Computed values

NbMo3 (space group Immm) by PET-OMat-S (machine-learned potential) => E_f -0.07 eV per atom
Fe3Pt2Pd3 (space group P-4m2) by SevenNet-l3i5 (machine-learned potential) => E_f -0.07 eV per atom
Al7PSb6 (space group I-4m2) by N12 => E_f -0.05 eV per atom
Ba2SrIrO6 (space group Fm-3m) by SevenNet-l3i5 (machine-learned potential) => E_f -2.04 eV per atom
MgIn (space group C2/m) by DFT-r2SCAN => E_f -0.10 eV per atom
Ta2Ir5Co (space group Amm2) by rSCAN (remark: doubtful: it includes the strain energy of another functional's geometry) => E_f -0.62 eV per atom
V2W3O12 (space group Pbcn) by r2SCAN+D3(BJ)-ATM => E_f -2.39 eV per atom
In3AlGa2P3Sb3 (space group P31c) by PET-MAD-S 1.6 (machine-learned potential) => E_f -0.30 eV per atom
Ag2ZnSi2 (space group C2/m) by DFT-r2SCAN => E_f 0.30 eV per atom
POCl3 (space group Pmn21) by r2SCAN+D4 (remark: doubtful: it includes the strain energy of another functional's geometry) => E_f -1.24 eV per atom; vs expt.: POCl3 (phase not stated): formation enthalpy = -628.9 kJ/mol (298 K)
KIrSe2 (space group P-3m1) by DFT-HSE06 => E_f -0.81 eV per atom
Y2Ga4ScAlN8 (space group Amm2) by PET-OMat-S (machine-learned potential) => E_f -0.91 eV per atom
LiVPtCd (space group F-43m) by DFT-PBEsol => E_f -0.21 eV per atom
TaNb2Co8Al (space group R3m) by DFT-PBEsol => E_f -0.25 eV per atom
ordered Zr0.5Ti1.5Pt2InSb (space group C2) by PET-OMat-S (machine-learned potential) => E_f -0.80 eV per atom
Ti2VS2Se4 (space group P3m1) by rev-vdW-DF2 => E_f -0.98 eV per atom
K2CdSiTe4 (space group Fmm2) by PET-MAD-S 1.6 (machine-learned potential) => E_f -0.75 eV per atom
In2CoNiSn2 (space group R3m) by BEEF-vdW => E_f -0.05 eV per atom
Rh4Ni (space group R-3m) by DFT-HSE06 (remark: doubtful) => E_f -0.06 eV per atom
Ga8Te3Se (space group Amm2) by DFT-HSE06 (remark: doubtful: it includes the strain energy of another functional's geometry) => E_f -0.06 eV per atom
SnTiSe4 (space group P-42c) by DFT-r2SCAN => E_f -0.69 eV per atom
CoPt3Ti3Al (space group C222) by OFR2 (remark: doubtful: it includes the strain energy of another functional's geometry) => E_f -0.78 eV per atom
Ga2Al4As5P (space group P3m1) by DFT-r2SCAN => E_f -0.58 eV per atom
Ca2CuGa3Al4 (space group P-4m2) by r2SCAN+rVV10 => E_f -0.37 eV per atom
Zr3Pt2NiSi3 (space group P3m1) by DFT-PBEsol => E_f -0.99 eV per atom
Au7AgPdSn3 (space group Imm2) by optPBE-vdW (remark: doubtful: it includes the strain energy of another functional's geometry) => E_f -0.08 eV per atom
NbMo3Se7Te (space group P3m1) by PET-MAD-S 1.6 (machine-learned potential) (remark: doubtful: it includes the strain energy of another functional's geometry) => E_f -0.73 eV per atom
SnAsSe (space group Pnna) by rev-vdW-DF2 => E_f -0.17 eV per atom
TaS2 (space group Pa-3) by HSE06+D3(BJ) => E_f -0.81 eV per atom; vs expt.: TaS2 (P63/mmc): formation enthalpy = -354 kJ/mol (powder, Kubaschewski's thermochemical tables)
BaMg2AsBi (space group Cm), Cm order with 61% unlike pairs by DFT-HSE06 => E_f -0.92 eV per atom
HfTa3Mo4 (space group P4/mmm) by PET-OMat-S (machine-learned potential) => E_f -0.13 eV per atom
ordered IrSbSe0.25S0.75 (space group R3) by DFT-r2SCAN => E_f -0.58 eV per atom